{"compound": "Co1 Ge1 Li2 O4", "space_group": "P2/m", "system": "[010] axis strained uniaxially by -1%", "method": "rigid-ion Morse (force field)", "volume [Å³/atom]": 8.9}
{"compound": "HfMn3Fe3Ge6", "space_group": "P2", "system": "+1% uniaxial strain along [100]", "method": "DFT-PBEsol", "volume [Å³/atom]": 13.3}
{"compound": "Mn-Fe-Pt-Ni compound MnFePtNi", "space_group": "P4mm", "system": "-1.6% isotropic strain within the (110) plane", "method": "MACE-MPA-0 (machine-learned potential)", "volume [Å³/atom]": 13.1}
{"compound": "Au-Sc-Ga compound AuScGa2", "space_group": "Fm-3m", "method": "DFT-PBE", "volume [Å³/atom]": 18.0}
{"compound": "tungsten ruthenium nitride WRuN2", "space_group": "P3m1", "method": "PET-OMat-S (machine-learned potential)", "volume [Å³/atom]": 11.5}
{"compound": "tungsten oxide WO3", "space_group": "Cmcm", "system": "[001] axis strained uniaxially by +1.2%", "measured": "unstrained WO3 (P21/c): volume = 13.24 Å³/atom (diffraction)", "method": "MACE-MPA-0 (machine-learned potential)", "volume [Å³/atom]": 14.6}
{"compound": "cerium platinum silicide CePtSi2", "space_group": "Cmcm", "system": "-0.5% isotropic strain within the (100) plane", "measured": "unstrained CePtSi2 (Cmcm): volume = 18.99 Å³/atom (diffraction)", "method": "DFT-PBE", "volume [Å³/atom]": 18.9}
{"compound": "Ru2PS2Br", "space_group": "P21", "method": "PET-MAD-S 1.6 (machine-learned potential)", "volume [Å³/atom]": 16.4}